First-principles data

According to PBEsol, TiP-type ZrAs has a phonon-limited resistivity at 300 K of 30.4 μΩ cm. Measurements on it find a resistivity of 393 μΩ cm (powder, 300 K, four-lead).
At the PET-OMAD-S (machine-learned potential) level, YNi2B2C (space group I4/mmm) shows a bulk modulus of 191 GPa. As measured, it has a bulk modulus of 201.6 GPa (single crystal, 77 K, from ultrasonic single-crystal elastic constants).